Simulation summary

FePSe (P21/c), +1.5% uniaxial strain along [001] by hybrid DFT (HSE06) → lattice parameter along the a axis 5.657 Å, lattice parameter b 5.670 Å, cell parameter along the c axis 5.807 Å, calculated density 6.430 g/cm³, mean nearest-neighbor separation 2.288 Å, minimum first-shell distance around P 2.287 Å; vs expt.: unstrained FePSe (arsenopyrite type, P21/c): density = 6.2 g/cm³ (298 K, X-ray density)
AgCu2Br4 (P-42m), at 1 GPa by DFT (r2SCAN) → lattice parameter along the a axis 5.513 Å, cell parameter along the c axis 5.986 Å, calculated density 5.062 g/cm³, mean nearest-neighbor separation 2.440 Å, mean Br-site bond distance (CN = 3) 2.482 Å
Ba3 O7 Ti2 (Imm2) by DFT (r2SCAN) → lattice parameter along the a axis 4.002 Å, lattice parameter b 21.30 Å, cell parameter along the c axis 4.037 Å, calculated density 5.981 g/cm³, mean nearest-neighbor separation 2.150 Å
S1 Te1 Ti1 (P3m1), +3.6% biaxial strain in the (0001) plane by r2SCAN+D3(BJ) → lattice parameter along the a axis 3.711 Å, cell parameter along the c axis 18.50 Å, calculated density 4.686 g/cm³, mean nearest-neighbor separation 2.557 Å, minimum first-shell distance around Te 2.812 Å, longest Te–neighbour distance in the first coordination sphere 2.813 Å
Co5Ni2Si2Ge2 (P3m1), +1% uniaxial strain along [11-20] by DFT (PBEsol) → lattice parameter along the a axis 3.841 Å, cell parameter along the c axis 9.708 Å, calculated density 8.150 g/cm³, mean nearest-neighbor separation 2.306 Å, minimum first-shell distance around Si 2.230 Å, longest Si–neighbour distance in the first coordination sphere 2.637 Å
Co3 Mo4 Ni1 Rh8 (Cm) by DFT (PBEsol) → lattice parameter along the a axis 10.64 Å, lattice parameter b 8.457 Å, cell parameter along the c axis 5.359 Å, calculated density 11.48 g/cm³, mean nearest-neighbor separation 2.597 Å, conventional unit-cell parameter β 120.1 degrees
Sr3CoZnO6 (R-3c), spins ferromagnetic by DFT (r2SCAN) → lattice parameter along the a axis 9.516 Å, cell parameter along the c axis 10.84 Å, calculated density 5.665 g/cm³, mean nearest-neighbor separation 2.094 Å; vs expt.: Sr3CoZnO6 (R-3c): a = 9.552, c = 10.888 Å (295 K, diffraction)
CsScHgF6 (P312) by DFT (r2SCAN) → lattice parameter along the a axis 5.956 Å, cell parameter along the c axis 6.147 Å, calculated density 4.330 g/cm³, mean nearest-neighbor separation 2.174 Å
Au1 Ir2 Zr1 (P4/mmm), +2% uniaxial strain along [001] by DFT (r2SCAN) → lattice parameter along the a axis 4.067 Å, cell parameter along the c axis 3.946 Å, calculated density 17.11 g/cm³, mean nearest-neighbor separation 2.833 Å, minimum first-shell distance around Ir 2.833 Å, longest Ir–neighbour distance in the first coordination sphere 2.876 Å
Ag7 Cu1 (R-3m), -3% biaxial strain in the (0001) plane by DFT (r2SCAN) → lattice parameter along the a axis 2.798 Å, cell parameter along the c axis 56.97 Å, calculated density 10.56 g/cm³, mean nearest-neighbor separation 2.760 Å, minimum first-shell distance around Cu 2.697 Å, longest Cu–neighbour distance in the first coordination sphere 2.798 Å
Cd6Zn4Se2TeS7 (Pm) by DFT (r2SCAN) → lattice parameter along the a axis 7.063 Å, lattice parameter b 4.088 Å, cell parameter along the c axis 17.13 Å, calculated density 4.899 g/cm³, mean nearest-neighbor separation 2.457 Å, conventional unit-cell parameter β 97.75 degrees
S6 V2 W1 (C2/m) by r2SCAN+rVV10 → lattice parameter along the a axis 15.13 Å, lattice parameter b 3.195 Å, cell parameter along the c axis 7.075 Å, calculated density 4.962 g/cm³, mean nearest-neighbor separation 2.318 Å, conventional unit-cell parameter β 110.7 degrees
Ga1 Ge1 Nb6 (Pm-3) by DFT (r2SCAN) → lattice parameter along the a axis 5.152 Å, calculated density 8.497 g/cm³, mean nearest-neighbor separation 2.624 Å
Ga3 O7 V1 (R3m) by hybrid DFT (HSE06) → lattice parameter along the a axis 8.094 Å, cell parameter along the c axis 6.945 Å, calculated density 4.704 g/cm³, mean nearest-neighbor separation 1.794 Å
ordered SnSi0.5Ge2.5C (Cm), -1% biaxial strain in the (001) plane by DFT (r2SCAN) → lattice parameter along the a axis 12.39 Å, lattice parameter b 3.736 Å, cell parameter along the c axis 9.495 Å, calculated density 5.601 g/cm³, mean nearest-neighbor separation 2.202 Å, minimum first-shell distance around Sn 2.240 Å
Al2 Co3 Ti2 (R3m) by DFT (r2SCAN) → lattice parameter along the a axis 2.771 Å, cell parameter along the c axis 42.59 Å, calculated density 5.743 g/cm³, mean nearest-neighbor separation 2.529 Å